Computed values

crystal	space group	system	functional	result	experimental value
Mn4CuC2As	P-6m2	on the lattice of Mn4AuC2As	r2SCAN+rVV10	magnetic moment per atom 1.29 μB per atom	-
RbTlF₂	No. 38	-	PET-MAD-S 1.6 (machine-learned potential)	formation energy -2.37 eV atom⁻¹	-
ordered Pb₂CdTe₂.₅Se₀.₅	No. 12	(001) biaxial strain, ε = -2%	PBE0	volume per atom 31.0 Å³/atom	-
ZrTaPt₈	No. 65	constrained to the ZrTaAu₈ lattice	r2SCAN-L	DOS near E_F (about ±0.2 eV) 1.488 states/eV per atom	-
CuInTe₂	No. 160	-	PET-MAD-S 1.6 (machine-learned potential)	volume per atom 30.1 Å³/atom	CuInTe2 (I-42d): volume = 29.33 Å³/atom (diffraction)
C12H12N2Po2	P-1	-	HSE06+D3	volume per atom 12.0 Å³/atom	-
CsPdO₆Br	No. 149	-	DFT-PBEsol	m_e* 1.51 m₀	-
ordered HgSn₀.₅Ge₀.₅P₂	No. 82	-	DFT (r2SCAN)	bulk modulus 70 GPa	-
V₂GaS₄	No. 141	uniaxial [110] strain of +2%	EV93	DOS near E_F (about ±0.4 eV) 0.613 states/eV per atom; maximum local spin moment 2.010 Bohr magnetons	-
Ti2VPt	Ama2	-	DFT-PBEsol	formation energy -0.62 eV atom⁻¹	-
Ra₂SH₂	No. 139	-	PET-MAD-S 1.6 (machine-learned potential)	volume per atom 25.5 Å³/atom	-
PbHg₄Se₅	No. 119	-	vdW-DF3-opt2	volume per atom 31.7 Å³/atom	-